Crystal, Space group, Case, Functional, Remark, Result, measured
orthorhombic Ir2Si, Pnma, -, PBEsol, -, V/N 13.3 A^3/atom, -
rhombohedral MgNi2AsO6, R3, "nickel-site palladium (Pd(Ni)) (site 2 of 2), 1 out of 8", r2SCAN, -, density of states within about 0.4 eV of the Fermi energy 0.168 states/eV per atom; spin polarization P close to the Fermi level 97.55 %; net μ_spin per cell 12 Bohr magnetons; largest local magnetic moment (spin contribution) 1.574 Bohr magnetons, -
wolframite-type MgWO4, -, -, r2SCAN, doubtful, hole effective mass (harmonic mean over directions) 4.007 m₀, -
In2Ga2AlN5, C2, "(100) surface, 3.7 Å film", HSE06, -, calculated smallest valence-to-conduction band gap at the same k-point 2.125 eV, -
hexagonal La3CoAl3Si2, P-62m, -, PBEsol, -, bulk modulus B 83 GPa, -
tetragonal Y2Sb, P4/nmm, -, PET-MAD-S 1.6 (machine-learned potential), -, c44 28.56 GPa; Poisson's ratio (Hill) 0.256; isotropic aggregate V_P 4.252 km s⁻¹; transverse acoustic velocity v_T in polycrystalline form 2.436 km s⁻¹; Debye temperature from elastic constants 263.7 K, -
BiSbTe2Se, -, "neutral selenium on the antimony site (Se(Sb)) (next to 1 Se and 5 Te) in a sheet, 20 atoms per supercell", PBEsol, -, calculated largest energy gap near the Fermi level 0.347 eV; calculated highest occupied to lowest unoccupied eigenvalue gap 0.000 eV, -
RbHgF2Br, P21/m, "(110) surface, 15.6 Å film", HSE06, -, valence band maximum below the vacuum level 7.67 eV, -
chalcopyrite CuInS2, I-42d, "copper-site germanium (Ge(Cu)), 1 out of 8", HSE06, -, calculated largest energy gap near the Fermi level 0.928 eV; calculated highest occupied to lowest unoccupied eigenvalue gap 0.000 eV, undoped CuInS2 (I-42d): band gap = 1.5 eV (optical absorption and thermoreflectance)
Ir3Rh2, I4/mmm, "Co substituting for Rh, 1 in 10", HSEsol, -, density of states within about 0.4 eV of the Fermi energy 0.745 states/eV per atom; spin polarization P close to the Fermi level 0.11 %; largest local magnetic moment (spin contribution) 2.380 Bohr magnetons, -
orthorhombic ZrV2N4, Cmcm, -, PBEsol+DMFT, -, largest paramagnetic-state d-shell local moment at long times 0.278 Bohr magnetons; highest instantaneous on-site magnetic moment of the d electrons 1.640 Bohr magnetons; m*/m_band 1.363, -
tetragonal CaCuO2, P4/mmm, "neutral lithium interstitial (Li(i)), 32 atoms per supercell", LDA, -, density of states within about 0.4 eV of the Fermi energy 0.163 states/eV per atom, -
rhombohedral CoNiAl6, R3m, "neutral aluminum on the nickel site (Al(Ni)), 32 atoms per supercell", PBEsol, -, average outward relaxation of the first-neighbor shell around the defect 0.059 Å; maximum host-atom displacement Δr_max 0.188 Å, -
trigonal Ti2Se3, P-31c, -, OFR2, -, density of states within about 0.4 eV of the Fermi energy 0.691 states/eV per atom, -
Ti2Pd3Ag, P4/mmm, -, r2SCAN, -, density of states within about 0.4 eV of the Fermi energy 0.927 states/eV per atom, -
orthorhombic TiTa, Cmmm, "(100) slab, 9.3 Å slab", optPBE-vdW, "doubtful: the cells may differ in a second way, such as a distortion that only some of them made, so their differences needn't come from the stated change", vacuum work function 4.63 eV, -
orthorhombic La3AuAg3, Imm2, -, r2SCAN+SOC, doubtful: it includes the strain energy of another functional's geometry, formation energy per atom -0.43 eV per atom, -
M'-YTaO4, -, "oxygen-site nitrogen (N(O)) (3-fold site), dopant: N, 12.5%", HSE06@PBE, -, calculated largest energy gap near the Fermi level 2.544 eV; calculated highest occupied to lowest unoccupied eigenvalue gap 1.988 eV; net μ_spin per cell 1 Bohr magnetons; largest local magnetic moment (spin contribution) 0.261 Bohr magnetons, "YTaO4 (P2/c): optical gap = 5.1 eV (at an unstated temperature, from absorption and luminescence, on a powder)"
monoclinic AgZnInSe3, Cm, "(010) slab, 8.3 Å slab", SevenNet-0 (machine-learned potential), -, surface energy 0.23 J/m2, -
Ga2Al4N3P3, Cm, -, r2SCAN, -, a-axis lattice constant 18.14 Å; cell length b 3.493 Å; cell parameter along the c axis 5.703 Å, -
orthorhombic ordered Hg0.25Zn0.75S0.25Te0.75, Amm2, "(010) slab, 17.0 Å slab", Stillinger-Weber (force field), -, surface energy 0.58 J/m2, -
cubic Laves phase CeNi2, -, -, PBEsol, -, a-axis lattice constant 7.062 Å, a = 7.2 Å (cF24)
tetragonal Y8Sn5Bi, I-4, -, LDA, -, density of states within about 0.4 eV of the Fermi energy 0.673 states/eV per atom, -
orthorhombic CaO3, Aea2, "(100) slab, 11.3 Å slab", PBEsol+D3(BJ), -, valence band maximum below the vacuum level 4.57 eV, -
tetragonal ordered Ta2W0.5Mo2.5, P4/mmm, "(110) slab, 6.8 Å slab", r2SCAN+SOC, -, vacuum work function 4.71 eV, -
orthorhombic La2NiS, Cmcm, "neutral sulfur interstitial (S(i)), 32-atom simulation cell, with respect to the elemental phases", HSE06, doubtful: it includes the strain energy of another functional's geometry, formation energy E_f -3.05 eV, -
tetragonal ordered Hf0.5Ti0.5N, I4_1/amd, "(001) slab, 8.7 Å slab", HLE17, "doubtful: the run may have ended in a false, metastable or unconverged electronic or spin state", density of states within about 0.2 eV of the Fermi energy 0.496 states/eV per atom, -
monoclinic ordered ZnAl1.5In0.5SiN4, C2, -, PBEsol, doubtful: it relaxed to a cell whose proportions differ from the given one's by over 8%, hole effective mass (harmonic mean over directions) 0.865 m₀; enthalpy of mixing ΔH_mix from the I-42m end members ZnAl2SiN4 and ZnIn2SiN4 14.00 meV atom⁻¹, -
hexagonal LaIrSb, P-62m, -, MACE-MPA-0 (machine-learned potential), without LO-TO splitting, highest Γ-point phonon frequency 159 cm^-1, -
Ba3STeSe, P2/m, -, GLLB-SC, -, calculated electronic band gap 3.56 eV, -
orthorhombic AuAg2, Immm, "(100) slab, 7.1 Å slab", HSE06, -, vacuum work function 4.34 eV, -
hexagonal Zr6CoSn2, P-62m, -, LDA, -, density of states within about 0.4 eV of the Fermi energy 1.086 states/eV per atom, -